Simulation summary

ordered Rb0.5Na0.5Br (#129)
functional: BEEF-vdW
calculated band gap: 3.69 eV

Hf2Mo (#63), using the Ta2Mo cell parameters
functional: MACE-MPA-0 (machine-learned potential)
lowest optical phonon at the zone centre (negative if imaginary): 75.42 cm⁻¹

Hf2LiIn (P4/mmm)
functional: DFT (PBEsol)
remark: without LO-TO splitting
highest zone-center phonon frequency: 446 cm⁻¹

Ag3Ga (#221), under biaxial strain of -0.8% in the (111) plane
functional: HSE06 hybrid DFT
remark: without LO-TO splitting
highest zone-center phonon frequency: 162 cm⁻¹

LaYSe3 (#62)
functional: r2SCAN+SOC
remark: doubtful: it includes the strain energy of another functional's geometry
formation energy: -2.27 eV per atom

SnPbGe3Si3 (#6)
functional: PET-OMAD-S (machine-learned potential)
transverse speed of sound in a polycrystal: 2.373 km/s
elastic Debye temperature: 270.4 K

Be2Zn3Se5 (#160)
functional: TASK
calculated band gap: 3.43 eV

2H-copper aluminum oxide
functional: r2SCAN meta-GGA
lattice constant a: 2.845 Å
lattice constant c: 11.29 Å
density: 5.140 g/cm³
mean distance to the nearest neighbour: 1.872 Å
shortest distance from O to its first shell of neighbours: 1.861 Å
longest distance from O to its first shell of neighbours: 1.904 Å
observed: a = 2.863, c = 11.314 Å; CuAlO2 (rhombohedral, R-3m): density 5.104 g/cm³ (X-ray)

IrCuZnAl (#119)
functional: PET-OMAD-S (machine-learned potential)
remark: without LO-TO splitting
highest zone-center phonon frequency: 300 cm⁻¹

Ra2YMoO6 (#225)
functional: r2SCAN-L
volume: 15.3 Å³ per atom

beta-cristobalite silica (#122), under biaxial strain of +3% in the (110) plane
functional: DFT (PBEsol)
remark: without LO-TO splitting
highest zone-center phonon frequency: 1116 cm⁻¹
observed: unstrained SiO2 (rutile (stishovite), P42/mnm): highest zone-centre phonon 967 cm⁻¹ (Raman scattering)

CoAuBi3 (#11)
functional: r2SCAN meta-GGA
remark: without LO-TO splitting
highest zone-center phonon frequency: 232 cm⁻¹